* Sc2AlN3 (No. 119): MACE-MPA-0 (machine-learned potential) (remark: doubtful: it relaxed to a cell whose proportions differ from the given one's by over 8%) lowest zone-centre optic mode frequency (negative when imaginary) 195.3 cm⁻¹
* body-centered cubic Ga (No. 229): PBE average DOS within approximately ±0.2 eV of the Fermi level 0.413 states/eV per atom
* Na4ZrCO6 (C2), +3% biaxial strain in the (010) plane: LDA m_e* 0.57 m_e
* Ag (No. 139): r2SCAN average DOS within approximately ±0.4 eV of the Fermi level 0.268 states/eV per atom
* In2Ga2SSe3, isolated sheet, strained +2.4% along both in-plane axes: PW91 (remark: doubtful) EA 4.8 eV
* Ta2NbN3 (P3m1): PBEsol average DOS within approximately ±0.4 eV of the Fermi level 0.289 states/eV per atom
* perovskite-type RbNbO3 (No. 38): SevenNet-l3i5 (machine-learned potential) heat of formation -2.4 eV atom⁻¹
* LiInSn (No. 194): PET-OMAD-S (machine-learned potential) lowest zone-centre optic mode frequency (negative when imaginary) 45.82 cm⁻¹
* YScGa2N4 (No. 8): PBE heat of formation -0.8 eV atom⁻¹
* GeSi2O6 (No. 21), +2% [001] uniaxial strain: HSE06@PBE calculated minimum direct band gap 6.519 eV
* Si8Ge3C3Sn2 (No. 156), +1% [0001] uniaxial strain: r2SCAN average volume per atom 19 Å^3/atom
* W4S3Se5 (P3m1), P3m1 order with 10% unlike pairs: PBE (remark: doubtful: it includes the strain energy of another functional's geometry) heat of formation -0.6 eV atom⁻¹
* YScAl2N4 (Pmm2), -2.25% biaxial strain in the (100) plane, other dimensions held: PBEsol m_e* 0.33 m_e
* Ba3B6Ge2O16 (P-1), -2% biaxial strain in the (001) plane: PBEsol average volume per atom 12 Å^3/atom; vs measured: unstrained Ba3B6Ge2O16 (P-1): volume = 11.74 Å³/atom (293 K, diffraction)
* LaAg2In (No. 225), -1.5% (110) biaxial strain: vdW-DF-C09 average volume per atom 22 Å^3/atom; vs measured: unstrained LaAg2In (Fm-3m): volume = 22.90 Å³/atom (diffraction)
* PtLiSi (F-43m), +1% biaxial strain in the (001) plane: PBEsol average volume per atom 15 Å^3/atom
* HfTiPtSe6 (No. 156): AM05 average DOS within approximately ±0.2 eV of the Fermi level 0.232 states/eV per atom
* PtPdFe2 (No. 47): PBE magnetic moment 1.7 Bohr magnetons per atom
* ordered Ge1.5Si1.5N4 (No. 146): PBEsol a-axis length 9.373 Å, lattice constant c 5.755 Å, density 4.712 g cm⁻³, average distance from each atom to its closest neighbor 1.765 Å
* AgLiZnS2 (No. 119): PBEsol heat of formation -0.5 eV atom⁻¹
* Ni2HgSi (No. 123), under an applied pressure of 8 GPa: LDA average DOS within approximately ±0.2 eV of the Fermi level 0.340 states/eV per atom, mean carrier speed at the Fermi energy 6.342 10⁵ m/s
* alpha-Si3N4, -0.8% (0001) biaxial strain: PBEsol a-axis length 7.709 Å, lattice constant c 5.660 Å, density 3.199 g cm⁻³, average distance from each atom to its closest neighbor 1.726 Å, shortest Si–neighbor distance in the first coordination shell 1.722 Å, longest Si–X distance (X = first-shell neighbor) 1.749 Å; vs measured: unstrained Si3N4 (α, P31c): a = 7.759, c = 5.613 Å, density = 3.18 g/cm³ (x-ray diffraction)
* BaFe2HfO6 (No. 123): PET-OMat-S (machine-learned potential) (remark: without LO-TO splitting) highest phonon wavenumber at q = 0 (without LO–TO splitting) 796 cm⁻¹
* ZrCd2 (I4/mmm): SCAN average DOS within approximately ±0.2 eV of the Fermi level 0.536 states/eV per atom, mean carrier speed at the Fermi energy 6.295 10⁵ m/s